{"compound": "rock salt sodium fluoride", "space_group": "Fm-3m, No. 225", "method": "DFT (PBEsol)", "remark": "without LO-TO splitting", "top zone-centre optical mode [cm⁻¹]": 243, "expt.": "highest zone-centre phonon = 250.5 cm⁻¹"}
{"compound": "face-centered cubic platinum", "system": "-1.2% (001) biaxial strain", "method": "DFT (PBE)", "volume per atom [A^3/atom]": 16, "expt.": "unstrained Pt (Fm-3m): volume = 15.08 Å³/atom (diffraction)"}
{"compound": "berndtite (tin(IV) sulfide)", "space_group": "P-3m1, No. 164", "system": "-1% (0001) biaxial strain", "method": "PBE+D3(BJ)", "calculated band gap Eg [eV]": 1.3, "expt.": "unstrained SnS2 (2H, P-3m1): band gap = 2.2 eV (indirect)"}
{"compound": "BAlP2", "space_group": "P3m1", "method": "RPBE", "volume per atom [A^3/atom]": 16}
{"compound": "hexagonal lanthanum oxysulfide", "method": "DFT (PBE)", "calculated band gap Eg [eV]": 3.1}
{"compound": "AlB2-type yttrium diboride", "method": "DFT (PBEsol)", "elastic modulus C13 [GPa]": 86.44, "elastic modulus C33 [GPa]": 350.8, "elastic modulus C44 [GPa]": 172.2, "Poisson's ratio (Voigt–Reuss–Hill average)": 0.145, "polycrystalline longitudinal elastic wave velocity vl [km s⁻¹]": 8.659, "polycrystalline transverse sound velocity [km s⁻¹]": 5.581}
{"compound": "Sc2AlN3", "space_group": "I4/mmm, No. 139", "method": "PET-OMAD-S (machine-learned potential)", "B0 [GPa]": 208}
{"compound": "ScAlN2", "space_group": "P3m1, No. 156", "system": "in the ScGaN2 lattice", "method": "r2SCAN meta-GGA", "calculated band gap Eg [eV]": 3.5}